Simulation summary

| Compound | Symmetry | Case | Method | Remark | Result | lab value |
|---|---|---|---|---|---|---|
| Na3MnH6 | R-3, rhombohedral | biaxial ε∥ = -1.2%, (11-20) plane | HSEsol | - | mean atomic volume 10.3 Å³/atom | - |
| TiSnPtS6 | P3m1 | - | optB88-vdW | doubtful: the gap is so narrow that the bands may be inverted | effective mass of electrons 0.90 m_e | - |
| W2PtPd3 | Pmm2, orthorhombic | - | HSE06 | - | mean atomic volume 14.8 Å³/atom | - |
| ZnCrF6 | R-3, rhombohedral | - | vdW-DF-C09 | - | magnetization M 0.25 Bohr magnetons per atom | - |
| SnBi2S2Te2 | R3m, rhombohedral | - | HSE06 | - | computed electronic band gap 0.17 eV | - |
| K2CaCdSb2 | P-4m2, tetragonal | -1.2% [100] uniaxial strain | HSE06 | - | mean atomic volume 34.8 Å³/atom | - |
| PdAu2InSb2 | P-4m2, tetragonal | - | r²SCAN | - | DOS within ~0.2 eV of EF 0.457 states/eV per atom; intraband plasma frequency ωp (isotropic average) 4.399 eV; basal-plane Drude plasma energy ħω_p 4.507 eV; Drude plasma energy ħω_p along the c axis 4.174 eV; orientation-averaged ρλ product 17.30 10⁻¹⁶ Ω m²; (ρλ)_ab 16.35 10⁻¹⁶ Ω m² | - |
| MgLi2SnTe4 | I-4 | - | HISS+SOC | - | computed direct gap Eg,dir 2.290 eV; harmonic mean of the directional hole effective masses 0.404 m_e | - |
| double perovskite Ba2MgWO6 | - | - | PBEsol | - | mean atomic volume 13.1 Å³/atom | volume 13.32 Å³/atom (diffraction) |
| TiRu2NiAl2 | Cmmm, orthorhombic | - | r²SCAN | - | DOS within ~0.2 eV of EF 0.211 states/eV per atom | - |
| K4SeSO6 | P3m1, trigonal | - | r2SCAN+D3(BJ) | doubtful | harmonic mean of the directional hole effective masses 6.176 m_e | - |
| MgZn2N2 | P-3m1, trigonal | biaxial ε∥ = +1%, (0001) plane | r²SCAN | - | mean atomic volume 11.0 Å³/atom | - |